{"formula": "AlInPAs", "sg": "P3m1, no. 156", "xc": "GGA-PBEsol", "vt (polycrystal) [km/s]": 2.802, "Debye temperature from elastic constants [K]": 322.6}
{"formula": "HfGd3O", "sg": "P-4m2, no. 115", "xc": "r²SCAN", "vt (polycrystal) [km/s]": 2.115, "Debye temperature from elastic constants [K]": 244.5}
{"formula": "BeHgGe2P4", "sg": "Ama2", "xc": "PET-MAD-S 1.6 (machine-learned potential)", "vt (polycrystal) [km/s]": 2.987, "Debye temperature from elastic constants [K]": 364.5}
{"formula": "Zn4SSe3", "sg": "Pmm2, no. 25", "xc": "GGA-PBEsol", "vt (polycrystal) [km/s]": 2.431, "Debye temperature from elastic constants [K]": 290.9}
{"formula": "Nb3TiSi2Sn2", "sg": "P-6m2, no. 187", "xc": "MACE-MPA-0 (machine-learned potential)", "vt (polycrystal) [km/s]": 3.109, "Debye temperature from elastic constants [K]": 387.1}
{"formula": "Nb2MnPd9", "sg": "P4/mmm", "xc": "r²SCAN", "vt (polycrystal) [km/s]": 2.817, "Debye temperature from elastic constants [K]": 378.4}
{"formula": "Al5PSb4", "sg": "I-4, no. 82", "xc": "GGA-PBEsol", "vt (polycrystal) [km/s]": 2.808, "Debye temperature from elastic constants [K]": 309.3}
{"formula": "Al4GaAs4Sb", "sg": "I-4m2, no. 119", "xc": "r²SCAN", "vt (polycrystal) [km/s]": 3.187, "Debye temperature from elastic constants [K]": 364.8}
{"formula": "TiGeO4", "sg": "I-4, no. 82", "xc": "HSE", "remark": "doubtful: two programs disagree under PBEsol", "vt (polycrystal) [km/s]": 2.408}
{"formula": "NiPt4Fe5", "sg": "P4/mmm, no. 123", "xc": "r²SCAN", "vt (polycrystal) [km/s]": 2.508, "Debye temperature from elastic constants [K]": 352.0}
{"formula": "AlRh3Gd2", "sg": "R-3m, no. 166", "xc": "HSE", "vt (polycrystal) [km/s]": 2.201, "Debye temperature from elastic constants [K]": 280.8}
{"formula": "IrCo2PdGa4", "sg": "R-3m", "xc": "r²SCAN", "vt (polycrystal) [km/s]": 2.388, "Debye temperature from elastic constants [K]": 337.8}
{"formula": "Rh5CrV2", "sg": "Imm2, no. 44", "xc": "PET-OMat-S (machine-learned potential)", "vt (polycrystal) [km/s]": 3.135, "Debye temperature from elastic constants [K]": 436.5}
{"formula": "Si3Ge2Sn", "sg": "I-4m2, no. 119", "xc": "r²SCAN", "vt (polycrystal) [km/s]": 3.567, "Debye temperature from elastic constants [K]": 412.6}
{"formula": "Hf2ZnAl", "sg": "Pmmm", "xc": "HSE12", "vt (polycrystal) [km/s]": 2.268, "Debye temperature from elastic constants [K]": 285.1}
{"formula": "Ni3Mn2Ge", "sg": "P6_3/mmc, no. 194", "xc": "GGA-PBEsol", "vt (polycrystal) [km/s]": 3.068, "Debye temperature from elastic constants [K]": 444.7}
{"formula": "CdFe2O4 (cadmium ferrite)", "sg": "Imma, no. 74", "case": "cell parameters taken from MgFe2O4", "xc": "HSE", "vt (polycrystal) [km/s]": 3.034, "Debye temperature from elastic constants [K]": 467.8}
{"formula": "ScYGe2O7", "sg": "C2, no. 5", "xc": "r²SCAN", "vt (polycrystal) [km/s]": 3.223, "Debye temperature from elastic constants [K]": 456.7}
{"formula": "In3Al2P4As", "sg": "Imm2", "xc": "r²SCAN", "vt (polycrystal) [km/s]": 3.082, "Debye temperature from elastic constants [K]": 354.5}
{"formula": "AlAsO4 (aluminum arsenate)", "sg": "P1, no. 1", "xc": "MACE-MPA-0 (machine-learned potential)", "vt (polycrystal) [km/s]": 2.960, "Debye temperature from elastic constants [K]": 374.9}
{"formula": "VCr2CdO6", "sg": "R3, no. 146", "xc": "GGA-PBEsol", "vt (polycrystal) [km/s]": 3.546, "Debye temperature from elastic constants [K]": 545.6}
{"formula": "Fe6NO", "sg": "R-3, no. 148", "xc": "GGA-PBEsol", "vt (polycrystal) [km/s]": 3.371, "Debye temperature from elastic constants [K]": 523.7}
{"formula": "AlCoSc2", "sg": "P4/mmm, no. 123", "xc": "DFT-LDA", "vt (polycrystal) [km/s]": 3.080, "Debye temperature from elastic constants [K]": 406.0}
{"formula": "CuY", "sg": "Cmcm, no. 63", "xc": "GGA-PBEsol", "vt (polycrystal) [km/s]": 1.749, "Debye temperature from elastic constants [K]": 214.0, "expt.": "CuY (Pnma): Debye temperature 260 K (calorimetric, calorimetry 2-80 K)"}